## ScSe in F-43m
LDA results
remark: doubtful: it includes the strain energy of another functional's geometry
energy relative to the P-3m1 structure: 269.2 meV/atom

## ordered ZrS₁.₅Se₀.₅, isolated sheet, +1.6% equibiaxial in-plane strain
GFN1-xTB (tight binding) results
remark: doubtful
mean electron effective mass: 5.29 m_e

## α-Sr
rev-vdW-DF2 results
remark: doubtful: differences from other cells or methods may come from unequal k-meshes, smearings or other settings
bulk modulus: 12 GPa
experiment: bulk modulus 11.6 GPa (fcc)

## ordered Mg₀.₂₅Cd₀.₂₅Zn₀.₅S in P3m1, -1% biaxial strain parallel to (0001)
r²SCAN results
energy relative to the unstrained cell: 1.647 meV/atom
mean in-plane stress, positive in tension: -1.229 GPa

## iron cobalt boride FeCoB₂ in P2₁/m
MACE-MPA-0 (machine-learned potential) results
remark: without LO-TO splitting
highest zone-center phonon frequency: 702 cm-1

## indium phosphide InP
PBE0 results
calculated smallest direct gap: 2.009 eV
experiment: band gap 1.34 eV (298 K)

## TlSbO3 in R-3, on the lattice of BiSbO3
r²SCAN results
mean electron effective mass: 0.91 m_e

## strontium chromium cobalt oxide Sr₂CrCoO₆ in P4/mmm
PET-OMat-S (machine-learned potential) results
bulk modulus: 127 GPa

## Cd2PF in R-3m, at 2.5 GPa
PBEsol results
volume: 15.7 Å³/atom

## ordered MoSe₀.₅S₁.₅, isolated sheet, uniaxial strain of +2.4% parallel to the shortest primitive vector, no Poisson relaxation
LDA results
calculated smallest direct gap: 1.600 eV

## ordered NiGe₀.₂₅Si₀.₇₅ in Pm
r²SCAN results
density of states within about 0.2 eV of the Fermi level: 0.248 states/eV per atom

## K2NaBiF6 in P4/mmm, at 6 GPa
HSE06@PBE results
calculated band gap: 4.27 eV

## Cu3Au-type PtNi₃
PET-OMat-S (machine-learned potential) results
longitudinal speed of sound in a polycrystal: 5.058 km/s
transverse speed of sound in a polycrystal: 2.645 km/s
elastic Debye temperature: 383.6 K

## cubic perovskite CsCaF3 in Pm-3m
LDA results
bulk modulus: 66 GPa
experiment: bulk modulus 50.9 GPa (from measured elastic constants)

## ordered Hg₀.₅Cd₀.₅S₀.₅Te₀.₅ in R3m, under 1 GPa pressure
CHGNet 0.3.0 (machine-learned potential) results
volume: 30.2 Å³/atom

## Na2PtI6 in Fm-3m
r²SCAN results
formation energy: -0.82 eV/atom

## Ga₃P₂As in Imm2
PET-OMat-S (machine-learned potential) results
shear modulus (Hill average): 45.38 GPa
Young's modulus (Hill average): 111.9 GPa
Poisson's ratio (Hill average): 0.233
Vickers hardness (empirical estimate): 6.852 GPa
longitudinal speed of sound in a polycrystal: 5.447 km/s
transverse speed of sound in a polycrystal: 3.213 km/s

## Zr10Cr3Ge in Ama2
PBE results
net magnetic moment: 0.00 μB/atom

## CsCl-type IrAl
PBE results
volume: 13.7 Å³/atom

## La2GaAlO6 in R-3
HSE06 results
calculated band gap: 5.95 eV

## indium aluminum antimonide In₂AlSb₃ in P3̄m1
r2SCAN+SOC results
elastic constant C33: 70.72 GPa
elastic constant C44: 31.85 GPa
Poisson's ratio (Hill average): 0.360
longitudinal speed of sound in a polycrystal: 3.540 km/s
transverse speed of sound in a polycrystal: 1.656 km/s
elastic Debye temperature: 185.8 K

## WMoO6 in P4/mmm, at 2.5 GPa
PBE results
density of states within about 0.2 eV of the Fermi level: 0.118 states/eV per atom

## InScN2 in P3m1, +2% uniaxial strain along [1-100], other dimensions held
MACE-MPA-0+D3(BJ) (machine-learned potential) results
energy relative to the unstrained cell: 3.524 meV/atom
uniaxial stress, positive in tension: 3.763 GPa

## magnesium cadmium tin oxide MgCdSnO₃ in P3m1
HSE06 results
calculated smallest direct gap: 1.092 eV